With DFT (r2SCAN), we obtain for Sm2Rh3Ge in R-3m a mean atomic volume of 18.1 Å³ per atom.
With r²SCAN+rVV10, we obtain for NbSe2 in Pmmn a mean atomic volume of 22.1 Å³ per atom. Measurements on NbSe2 (P-6m2) find a volume of 22.24 Å³/atom (diffraction).
Calculations on Hf4BN2 in R-3m with DFT (PBEsol) yield a mean atomic volume of 13.7 Å³ per atom.
Calculations on CeNiGe in P63/mmc with DFT (r2SCAN) yield a mean atomic volume of 19.3 Å³ per atom. Experiment gives CeNiGe (Pnma) a volume of 18.83 Å³/atom (diffraction).
With DFT (r2SCAN), we obtain for Sc5Rh2Al4 in Pbam a mean atomic volume of 18.6 Å³ per atom.
With DFT (r2SCAN), we obtain for LiIrCu in C2/m a mean atomic volume of 12.6 Å³ per atom.
With DFT (r2SCAN), we obtain for Lu8Y7FeO16(O2)8 in Cm a mean atomic volume of 12.3 Å³ per atom.
Calculations on MnPtZn2 in Fm-3m with DFT (r2SCAN) yield a mean atomic volume of 14.1 Å³ per atom.
Calculations on V3W3B8 in Pmm2 with DFT (r2SCAN) yield a mean atomic volume of 9.1 Å³ per atom.
Calculations on V4AlGeC2 in P-6m2 with DFT (r2SCAN) yield a mean atomic volume of 11.8 Å³ per atom.
Calculations on Rb2Sn3O7 in Pnma with DFT (r2SCAN) yield a mean atomic volume of 14.8 Å³ per atom.
With DFT (PBEsol), we obtain for skutterudite CeRu4Sb12 a mean atomic volume of 23.3 Å³ per atom.
With r²SCAN+rVV10, we obtain for ordered Hg0.5Cd0.25Zn0.25S in I-42m a mean atomic volume of 23.7 Å³ per atom.
With DFT (r2SCAN), we obtain for HfTi3N in C2/m a mean atomic volume of 15.5 Å³ per atom.
With DFT (r2SCAN), we obtain for Ba8Sr8Ca7MgMo8O48 in F-43m a mean atomic volume of 14.2 Å³ per atom.
Calculations on La16OsPd15Sb32 in I-42m with r²SCAN+rVV10 yield a mean atomic volume of 25.6 Å³ per atom.
Calculations on ZrRu3B in Pm-3m with DFT (r2SCAN) yield a mean atomic volume of 13.8 Å³ per atom.
Calculations on NiCr2S4 in C2/m with DFT (r2SCAN) yield a mean atomic volume of 16.1 Å³ per atom.
Calculations on CaLa3Fe4O12 in Pm with DFT (r2SCAN) yield a mean atomic volume of 11.8 Å³ per atom.
Calculations on příbramite (CuSbSe2) in Pnma with r²SCAN+D4 yield a mean atomic volume of 23.6 Å³ per atom.
Calculations on Ge2Te3 in C2/m with r²SCAN+rVV10 yield a mean atomic volume of 35.3 Å³ per atom.
Calculations on Ni2Si in Pnma with DFT (r2SCAN) yield a mean atomic volume of 10.7 Å³ per atom. Measurements on Ni2Si (Pnma) find a volume of 10.87 Å³/atom (diffraction).
With DFT (r2SCAN), we obtain for NaPr(CO3)2 in Pmc21 a mean atomic volume of 11.7 Å³ per atom.
With r²SCAN+rVV10, we obtain for InSbS3 in Pnma a mean atomic volume of 23.7 Å³ per atom.